First-principles data

When B$_{4}$P$_{3}$N [Imm2] is calculated with rVV10 (remark: without LO-TO splitting), the highest-frequency Γ mode without LO–TO splitting is 1127 cm⁻¹.
We ran r2SCAN on LaInTe$_{2}$ [R3m] (+1% uniaxial strain along [11-20]) (remark: without LO-TO splitting) and found that its highest-frequency Γ mode without LO–TO splitting is 132 cm⁻¹.
When ZrNbN2 [P4/mmm] (+3.38% shear strain between [110] and [001]) is calculated with HSE06 (remark: without LO-TO splitting), the highest-frequency Γ mode without LO–TO splitting is 538 cm⁻¹.
Measurements on BaSi2 (orthorhombic, Pnma) find a highest zone-centre phonon of 486 cm⁻¹ (film, Raman microscopy). When EuGe2-type barium disilicide is calculated with PET-OMAD-S (machine-learned potential) (remark: without LO-TO splitting), the highest-frequency Γ mode without LO–TO splitting is 412 cm⁻¹.
When LiCu$_{3}$SSe [P3m1] is calculated with HSE06 (remark: without LO-TO splitting), the highest-frequency Γ mode without LO–TO splitting is 411 cm⁻¹.
When α-PbBiVO$_{5}$ (at 5 GPa) is calculated with r2SCAN (remark: without LO-TO splitting), the highest-frequency Γ mode without LO–TO splitting is 869 cm⁻¹.
We ran PBEsol on SnGe$_{8}$Si$_{3}$ [Pmm2] (remark: without LO-TO splitting) and found that its highest-frequency Γ mode without LO–TO splitting is 450 cm⁻¹.
We ran PBEsol on Pb$_{2}$Sn$_{2}$HgS$_{5}$ [Cm] (+1.5% biaxial strain in the (010) plane, other dimensions held) (remark: without LO-TO splitting) and found that its highest-frequency Γ mode without LO–TO splitting is 306 cm⁻¹.